* 14H-CSi (P3m1, trigonal), -2.4% biaxial strain in the (0001) plane: GFN1-xTB (tight binding) average volume per atom 10.9 Å^3/atom; vs experimental value: unstrained CSi (P3m1): volume = 10.35 Å³/atom (diffraction)
* Co5Ir2Ni (C2/m, monoclinic), -0.8% uniaxial strain along [100]: MACE-MPA-0 (machine-learned potential) average volume per atom 12.0 Å^3/atom
* NbO4V (Cmmm, orthorhombic), +1.6% biaxial strain in the (001) plane: PBEsol average volume per atom 11.0 Å^3/atom
* wurtzite TeZn (P6_3mc, hexagonal): PBEsol average volume per atom 28.5 Å^3/atom; vs experimental value: volume = 27.59 Å³/atom (diffraction)
* ordered In0.5Ga0.5N (Pmn2_1, orthorhombic), -2% uniaxial strain along [010]: MACE-MPA-0 (machine-learned potential) average volume per atom 13.6 Å^3/atom
* Ge2Pt (Pnnm, orthorhombic), -0.5% biaxial strain in the (100) plane: PBE average volume per atom 18.1 Å^3/atom; vs experimental value: unstrained Ge2Pt (Pnnm): volume = 17.39 Å³/atom (diffraction)
* CrLiO2 (C2/m, monoclinic): rigid-ion Morse (force field) (remark: doubtful: it relaxed to a cell whose proportions differ from the given one's by over 8%) average volume per atom 8.8 Å^3/atom; vs experimental value: CrLiO2 (R-3m): volume = 8.76 Å³/atom (diffraction)
* BrCl5RbTl5 (Pmmm, orthorhombic): PBE average volume per atom 36.0 Å^3/atom
* ordered Mg0.75Zn0.25O (Pm-3m, cubic), -1.5% uniaxial strain along [111]: PBE average volume per atom 9.7 Å^3/atom
* ordered Ga0.4In0.2Al0.4N (R3m, rhombohedral): SevenNet-l3i5 (machine-learned potential) average volume per atom 9.9 Å^3/atom
* Cl3OV (P4_2/mnm, tetragonal), at 1.5 GPa: rev-vdW-DF2 average volume per atom 18.9 Å^3/atom
* WMoCo6 (P-6m2): PBE average volume per atom 11.5 Å^3/atom
* Ga4TeSeS2 (P3m1), -0.8% biaxial strain in the (0001) plane: LDA average volume per atom 23.5 Å^3/atom
* Co6NbW (P-6m2, hexagonal): LDA average volume per atom 11.1 Å^3/atom
* ordered GeS0.5Te0.5 (P4/mmm, tetragonal): PBE average volume per atom 24.0 Å^3/atom
* Ag2CuSn (Fm-3m, cubic): rev-vdW-DF2 average volume per atom 18.2 Å^3/atom
* ordered Hf0.5Zr0.5NF (P-4m2, tetragonal): PET-MAD-S 1.6 (machine-learned potential) average volume per atom 11.4 Å^3/atom
* cubic BaO3Sn (Pm-3m, cubic), +0.75% uniaxial strain along [110]: PBE+rVV10L average volume per atom 14.6 Å^3/atom; vs experimental value: unstrained BaO3Sn (Pm-3m): volume = 13.87 Å³/atom (diffraction)
* ScMn2Sb2 (P-3m1), -2.4% biaxial strain in the (0001) plane: MACE-MPA-0 (machine-learned potential) average volume per atom 21.5 Å^3/atom
* Mg3Zn5S7Se (P3m1), +2% biaxial strain in the (11-20) plane: PBEsol average volume per atom 21.3 Å^3/atom
* maricite NaMnPO4 (Pnma), -1.5% biaxial strain in the (100) plane: CHGNet 0.3.0 (machine-learned potential) (remark: not the ground state) average volume per atom 12.2 Å^3/atom; vs experimental value: unstrained NaMnPO4 (Pnma): volume = 11.46 Å³/atom (diffraction)
* Al2CS (P3m1, trigonal), -0.8% biaxial strain in the (11-20) plane: PBEsol+D3 average volume per atom 15.1 Å^3/atom
* Br2Cl6TaY (P1, triclinic), +0.5% uniaxial strain along [001]: PET-MAD-S 1.6+D3(BJ) (machine-learned potential) average volume per atom 29.2 Å^3/atom
* CSiZr2 (R-3m, rhombohedral): PET-OMat-S (machine-learned potential) average volume per atom 16.3 Å^3/atom